First-principles data

formula  space group  theory  calculated energy gap [eV]  experiment
Hf2Fe2In  #65  r2SCAN  0.00  -
Ba9PdPt3  #11  r2SCAN  0.00  -
Mg2ZnAs2  #156  HSE06  1.14  -
Na3Cu3Sb2  R-3m  HSE06  0.83  -
C4H6FKN2O6S  #2  HSE06  5.70  -
Mg6CrVO8  #123  HSE06  1.21  -
FeGe2O4  #91  HSE06  2.50  -
NiTi2O2(PO4)2  #14  HSE06  4.55  -
ScNiIrSi3  #139  r2SCAN  0.00  -
NiInIO6  #102  HSE06  2.54  -
Ca3PI3  #214  HSE06  2.90  -
CoNi5Rh2  #55  r2SCAN  0.00  -
Tl2NiVF6  #225  HSE06  2.57  -
NbTcS4  #6  HSE06  0.94  -
Cs2K2IrO6  C2/m  HSE06  1.41  -
tetragonal InTe  I4/mcm  HSE06  0.14  band gap = 0.22 eV (polycrystal, optical absorption)